Computed values

When unstrained CuAl2 (I4/mcm) is measured, the density is 4.35 g/cm³. When CuAl2 [C2/m] (-1% isotropic strain within the (001) plane) is calculated with r²SCAN, the lattice parameter along the a axis is 13.68 Å, the length of lattice vector b is 2.744 Å, the lattice constant c is 4.686 Å, the theoretical density is 4.645 g/cc, the average nearest-neighbour interatomic distance is 2.584 Å and the shortest bond length from Al to its first coordination sphere is 2.569 Å.

Measurements on In2Ge2O7 (C2/m) find a = 6.647, b = 8.773, c = 4.918 Å (300 K, X-ray diffraction, on the paper's own axes). When thortveitite-type In2Ge2O7 [C2/m] (+1.6% uniaxial strain along [100]) is calculated with GGA-PBE, the lattice parameter along the a axis is 6.864 Å, the length of lattice vector b is 8.890 Å, the lattice constant c is 4.988 Å, the theoretical density is 5.451 g/cc, the average nearest-neighbour interatomic distance is 1.837 Å and the shortest bond length from In to its first coordination sphere is 2.145 Å.

As measured, CuMgSb (F-43m) has a = 6.168 Å (diffraction). We ran GGA-PBE on half-Heusler CuMgSb and found that its lattice parameter along the a axis is 6.252 Å, its theoretical density is 5.698 g/cc and its average nearest-neighbour interatomic distance is 2.707 Å.

We ran PBE+D3(BJ) on SnZnO2 [P21/m] and found that its lattice parameter along the a axis is 4.810 Å, its length of lattice vector b is 3.436 Å, its lattice constant c is 7.395 Å, its theoretical density is 5.959 g/cc, its average nearest-neighbour interatomic distance is 2.050 Å and its β angle of the conventional unit cell is 99.80 °.

We ran PBE+U on FeGd4NaO8 [Cmmm] and found that its lattice parameter along the a axis is 5.525 Å, its length of lattice vector b is 12.05 Å and its lattice constant c is 5.557 Å.

When CaNi2B2 [Fddd] is calculated with GGA-PBE, the lattice parameter along the a axis is 5.729 Å, the length of lattice vector b is 9.088 Å and the lattice constant c is 9.661 Å.

Experiment gives unstrained CuGaSe2 (chalcopyrite, I-42d) a = 5.61 Å (300 K) and a density of 5.57 g/cm³ (298 K). We ran GGA-PBE on chalcopyrite CuGaSe2 [I-42d] (+1% biaxial strain in the (001) plane) and found that its lattice parameter along the a axis is 5.745 Å, its lattice constant c is 11.16 Å, its theoretical density is 5.253 g/cc, its average nearest-neighbour interatomic distance is 2.455 Å, its shortest bond length from Ga to its first coordination sphere is 2.483 Å and its longest Ga bond length in the first coordination shell is 2.483 Å.

When ordered Zr0.25Hf0.75Si [Pm] (-2.4% isotropic strain within the (001) plane) is calculated with GGA-PBE, the lattice parameter along the a axis is 5.144 Å, the length of lattice vector b is 3.708 Å, the lattice constant c is 7.085 Å, the theoretical density is 9.083 g/cc, the average nearest-neighbour interatomic distance is 2.551 Å and the shortest bond length from Zr to its first coordination sphere is 2.672 Å.